Computed values

CdHg2Te3 (Cm)
functional: DFT-r2SCAN
remark: doubtful: it includes the strain energy of another functional's geometry
energy of formation: -0.3 eV/atom

In4TeSeS2 (Fmm2)
functional: SevenNet-0 (machine-learned potential)
lowest optical phonon at the zone centre (negative if imaginary): -26.92 cm⁻¹

GaSnC2 (R-3m), P = 7.5 GPa
functional: DFT-r2SCAN
density of states within about 0.2 eV of the Fermi level: 0.425 states/eV per atom
mean Fermi velocity: 6.479 10⁵ m/s

η-Hf3N2 (R-3m)
functional: LAK
density of states within about 0.2 eV of the Fermi level: 0.238 states/eV per atom

InNbO4 (Cmmm), +1% (001) biaxial strain
functional: DFT (LDA)
mean electron mass: 0.60 m_e

Si2CGe (P-4m2), -1% (001) biaxial strain
functional: GFN1-xTB (tight binding)
volume: 16 Å³/atom

ordered Mo0.5W0.5S2, 2D sheet, uniaxially strained in-plane by +1.5%, normal to a shortest lattice vector
functional: DFT-PBE
ionization energy: 5.8 eV

WGeSi (I4mm)
functional: DFT-PBEsol
lattice constant a: 3.255 Å
lattice constant c: 8.009 Å
density: 11.14 g/cm³
mean distance to the nearest neighbour: 2.629 Å

TaS2 (C2/m)
functional: DFT-r2SCAN
remark: doubtful: it includes the strain energy of another functional's geometry
energy of formation: -1.2 eV/atom
expt.: TaS2 (phase not stated): formation enthalpy = -84.6 kcal/mol (298 K)

epsilon-In2S3, -1% (10-10) biaxial strain
functional: rev-vdW-DF2
volume: 23 Å³/atom
expt.: unstrained In2S3 (R-3c): volume = 21.83 Å³/atom (diffraction)

SrPbF4 (R-3m), -2% (0001) biaxial strain
functional: DFT-PBE
hole mass (harmonic mean over directions): 4.870 m_e
energy relative to the unstrained cell: 4.899 meV/atom
mean in-plane stress, positive in tension: -2.034 GPa

CaPb3 (Pm-3m)
functional: AM05
remark: without LO-TO splitting
top optical phonon: 153 cm-1

RuCoNi2Si8 (P2/m)
functional: PET-OMat-S (machine-learned potential)
volume: 14 Å³/atom

Nb2Se8I (I422)
functional: PET-MAD-S 1.6 (machine-learned potential)
bulk modulus: 18 GPa

ordered Hf0.5Zr0.5Se2, 2D sheet, +3% uniaxial strain along the shortest lattice vector
functional: DFT-PBEsol
mean electron mass: 0.30 m_e

ZnSiN2 (P-6m2)
functional: DFT (LDA)
volume: 11 Å³/atom

LaLiTi2O6 (P4/mmm)
functional: DFT-PBE
remark: doubtful
hole mass (harmonic mean over directions): 1.253 m_e

SrTiO3 (P4mm)
functional: DFT-PBE
energy of formation: -3.1 eV/atom
expt.: SrTiO3 (Pm-3m): formation enthalpy = -1672.4 kJ/mol (298 K)

WZ AlAs
functional: PET-OMAD-S (machine-learned potential)
volume: 23 Å³/atom
expt.: AlAs (F-43m): volume = 22.67 Å³/atom (diffraction)

Ga2Al3N4As (R3m)
functional: DFT (LDA)
remark: doubtful: it includes the strain energy of another functional's geometry
energy of formation: -1.1 eV/atom

rutile-type SiO2, P = 4 GPa
functional: PBE+D3
mean electronic relative permittivity: 3.431
expt.: SiO2 (amorphous) at ambient pressure: electronic permittivity = 2.15 (high-frequency dielectric constant)

Pb2MgMoO6 (I4/m), under biaxial strain of -3% in the (001) plane, other dimensions fixed
functional: DFT (LDA)
energy relative to the unstrained cell: 24.38 meV/atom
mean in-plane stress, positive in tension: -11.60 GPa

Rb4Au7Sn2 (R-3m), +0.75% biaxial strain in the (11-20) plane
functional: PET-OMAD-S (machine-learned potential)
energy relative to the unstrained cell: 0.479 meV/atom
mean in-plane stress, positive in tension: 0.363 GPa

MnFe2Co3Ni6 (Pmm2), same cell size and shape as MnFe2Pt3Ni6
functional: DFT-PBE
density of states within about 0.4 eV of the Fermi level: 0.966 states/eV per atom
spin polarisation near the Fermi level: -49.64 %
largest spin moment on one atom: 3.382 μB